{"compound": "Cd1 Pb4 Se3 Te2", "space_group": "C2/m", "method": "r²SCAN", "volume [Å^3/atom]": 30}
{"compound": "S1 Sb2 Se1 Te1", "space_group": "C2/m", "method": "r²SCAN+D3(BJ)", "volume [Å^3/atom]": 28}
{"compound": "Ag3 Cu4", "space_group": "Fmmm", "method": "MACE-MPA-0 (machine-learned potential)", "volume [Å^3/atom]": 15}
{"compound": "Hf1 Ni5", "space_group": "F-43m", "method": "GGA-PBEsol", "volume [Å^3/atom]": 12}
{"compound": "AlB2-type zirconium diboride", "experimental value": "volume = 10.18 Å³/atom (diffraction)", "method": "r²SCAN", "volume [Å^3/atom]": 10}
{"compound": "Ga2 Ge1 O5", "space_group": "Pnnm", "method": "r²SCAN", "volume [Å^3/atom]": 12}
{"compound": "Bi2 La2 O4 Se1 Te1", "space_group": "Pm", "method": "r²SCAN", "volume [Å^3/atom]": 22}
{"compound": "In1 Mg1 Sc2", "space_group": "C2/m", "method": "r²SCAN+D3(BJ)-ATM", "volume [Å^3/atom]": 22}